Calculated properties

formula, symmetry, case, method, remark, result, observed
MgCd3Zn2O6, No. 146, -, LDA, -, calculated widest DOS gap near the Fermi level EF 0.271 eV; calculated energy separation between the highest filled and lowest empty states 0.271 eV, -
kesterite-type Cu2ZnGeS4, -, "substitutional Ru on the Zn site (RuZn), 1 in every 4 substituted", HISS, "doubtful: the run may have ended in a false, metastable or unconverged electronic or spin state", calculated widest DOS gap near the Fermi level EF 0.995 eV; calculated energy separation between the highest filled and lowest empty states 0.000 eV, "undoped Cu2ZnGeS4 (I-4): band gap = 2.25 eV (single crystal, spectroscopic ellipsometry at room temperature)"
ordered W0.25Mo0.75S0.5Te1.5, No. 25, "neutral antisite S on the Te sublattice (STe) (site 1 of 3), calculated in a cell of 24 atoms", HSE06, -, calculated widest DOS gap near the Fermi level EF 0.953 eV; calculated energy separation between the highest filled and lowest empty states 0.953 eV, -
Cd5Zn2Se7, R3m, "Ag substituting for Cd (site 3 of 5), 6.67% Ag", HSE06, -, calculated widest DOS gap near the Fermi level EF 1.378 eV; calculated energy separation between the highest filled and lowest empty states 0.000 eV, -
In2Po5, -, "substitutional Zn on the In site (ZnIn) in a sheet, 1 in every 10 substituted", BEEF-vdW, -, calculated widest DOS gap near the Fermi level EF 0.900 eV; calculated energy separation between the highest filled and lowest empty states 0.000 eV, -
Mg3Sn5O8, No. 99, "substitutional Ga on the Sn site (GaSn) (site 1 of 4), 1 in every 10 substituted", HSE06, -, calculated widest DOS gap near the Fermi level EF 0.976 eV; calculated energy separation between the highest filled and lowest empty states 0.976 eV; total spin moment ms of the cell 1 Bohr magnetons; largest single-site spin moment (m_max) 0.125 Bohr magnetons, -
CuSiO3, No. 51, -, vdW-DF-cx, not the ground state, calculated widest DOS gap near the Fermi level EF 2.330 eV; calculated energy separation between the highest filled and lowest empty states 0.000 eV, "CuSiO3 (dehydrated dioptase, R-3): band gap = 3.52 eV (powder, 300 K, UV-VIS reflectance)"
Ga3SeS2, -, "substitutional Cd on the Ga site (CdGa) (site 4 of 6) in a sheet, 1 in every 18 substituted", HSE06, -, calculated widest DOS gap near the Fermi level EF 1.683 eV; calculated energy separation between the highest filled and lowest empty states 0.965 eV; total spin moment ms of the cell 1 Bohr magnetons; largest single-site spin moment (m_max) 0.127 Bohr magnetons, -
Cu10In5B5As2S18, No. 1, distant pair, HSE06, -, calculated widest DOS gap near the Fermi level EF 1.793 eV; calculated energy separation between the highest filled and lowest empty states 0.039 eV, -
FeSi-type RuSi, No. 198, "substitutional Ca on the Ru site (CaRu), 1 in every 16 substituted", HSE06, -, calculated widest DOS gap near the Fermi level EF 0.514 eV; calculated energy separation between the highest filled and lowest empty states 0.514 eV, undoped RuSi (P213): band gap = 0.26 eV (electrical transport)
TiSi3C4, No. 156, "substitutional P on the C site (PC) (site 4 of 8), 3.12% P doping", vdW-DF3-opt1, -, calculated widest DOS gap near the Fermi level EF 1.052 eV; calculated energy separation between the highest filled and lowest empty states 0.000 eV, -
Na4NpO5, I4/m, -, GGA-PBEsol, -, calculated widest DOS gap near the Fermi level EF 1.405 eV; calculated energy separation between the highest filled and lowest empty states 0.724 eV, -